DFT results

[HSE06+D3(BJ)] NbMo3S7Se (Cm): calculated band gap = 0.00 eV
[PBEsol+DMFT] 1T-titanium(IV) telluride (#164): largest lasting moment of a d shell in the paramagnet = 0.114 μB, largest instantaneous moment of a d shell = 1.546 μB, mass enhancement of the quasiparticles = 1.151
[PBEsol] CrNb3 (#71): volume = 16.0 Å³ per atom
[SevenNet-0 (machine-learned potential)] MgZnS2 (R3m): volume = 21.6 Å³ per atom
[HSE06] Sc4AsTeSeS (#74), ordered Imma structure with 100% unlike-atom pairs (remark: doubtful: it includes the strain energy of another functional's geometry): energy of formation = -1.69 eV per atom
[SevenNet-l3i5 (machine-learned potential)] Ti3GeO (Cmcm): lowest optical phonon at the zone centre (negative if imaginary) = 104.9 cm⁻¹
[PET-OMat-S (machine-learned potential)] Mn5Ta4Ti (#123) (remark: without LO-TO splitting): top optical phonon = 317 cm⁻¹
[LAK] Y3As2Bi (#164), ordered P3m1 structure with 33% unlike-atom pairs (remark: doubtful: it includes the strain energy of another functional's geometry): energy relative to the P-3m1 order with 33% unlike pairs = -0.525 meV/atom
[PBEsol] MoNb2ZrSi4 (#166): volume = 16.8 Å³ per atom
[HSE06] TlAg7 (#225): lowest optical phonon at the zone centre (negative if imaginary) = 55.44 cm⁻¹
[PBEsol] Mn2U (#74): lattice constant a = 4.327 Å, lattice constant b = 5.118 Å, lattice constant c = 7.394 Å, density = 14.11 g/cm³, mean distance to the nearest neighbour = 2.455 Å [measured: a = 4.816, b = 5.248, c = 7.182 Å (diffraction, on the paper's own axes); Mn2U (C15, Fd-3m): density = 12.57 g/cm³]
[OFR2] AuYOS (#67), +1% equibiaxial strain in (001): volume = 17.4 Å³ per atom
[r2SCAN+D3(BJ)] HfZrTi2Te8 (P2/m), -1.5% uniaxial strain along [100]: lattice constant a = 6.624 Å, lattice constant b = 3.897 Å, lattice constant c = 26.48 Å, density = 6.735 g/cm³, mean distance to the nearest neighbour = 2.797 Å, shortest distance from Zr to its first shell of neighbours = 2.856 Å
[LDA] AlB2-type tantalum diboride, +1.2% [11-20] uniaxial strain: density of states within about 0.2 eV of the Fermi level = 0.330 states/eV per atom, mean Fermi velocity = 8.725 10⁵ m/s
[rVV10] CS2 (P42/mnm): mean electron mass = 1.04 electron masses
[ωB97X] PdNiCa2O6 (#146): calculated smallest direct gap = 7.811 eV
[r2SCAN+rVV10] Sn3Si5C8 (P3m1), at 1.5 GPa: change in volume = -1.507 %
[PET-OMat-S (machine-learned potential)] Co4Ir (#12): lowest optical phonon at the zone centre (negative if imaginary) = 125.9 cm⁻¹
[TASK] MoFeCa2O6 (#123), in the Sr2FeMoO6 lattice: density of states within about 0.2 eV of the Fermi level = 0.262 states/eV per atom, spin polarisation near the Fermi level = 12.95 %, largest spin moment on one atom = 4.187 μB [measured: unstrained MoFeCa2O6 (P21/c): ordered moment = 4 μB (for Fe, neutron diffraction)]
[vdW-DF-cx] IBr3 (P-1), on the lattice of ICl3: hole mass (harmonic mean over directions) = 1.649 m_e
[optB88-vdW] Ir6AgPt (#123): volume = 15.1 Å³ per atom
[PBEsol] HfScNO2 (#74), at 2.5 GPa: calculated band gap = 0.53 eV
[SevenNet-l3i5 (machine-learned potential)] Co10MoAl (#148): elastic constant C44 = 57.55 GPa, Poisson's ratio (Hill average) = 0.351, longitudinal speed of sound in a polycrystal = 5.807 km/s, transverse speed of sound in a polycrystal = 2.779 km/s, elastic Debye temperature = 414.2 K
[r²SCAN] AlIrMnNb (#216): density of states within about 0.2 eV of the Fermi level = 0.041 states/eV per atom, shear modulus (Hill average) = 129.2 GPa, Young's modulus (Hill average) = 328.9 GPa, elastic constant C11 = 406.9 GPa, elastic constant C12 = 159.0 GPa, elastic constant C44 = 132.8 GPa